{"formula": "KO4Cl", "sg": "I-42m", "xc": "OFR2", "cell volume per atom [Å^3/atom]": 16.4, "experiment": "KO4Cl (Pnma): volume 14.80 Å³/atom (120 K, diffraction)"}